Simulation summary

HSEsol gives C3H3BrN2O3 (space group P2_1/m, no. 11) (+0.5% biaxial strain in the (100) plane) a theoretical energy gap of 4.29 eV.

r2SCAN+D3(BJ) predicts that C24H12Cl4N4O2S8 (space group P-1, no. 2) (at 6 GPa) has an atomic volume of 10.4 Å3/atom. Experiment gives C24H12Cl4N4O2S8 (P-1) at ambient pressure a volume of 13.26 Å³/atom (293 K, diffraction).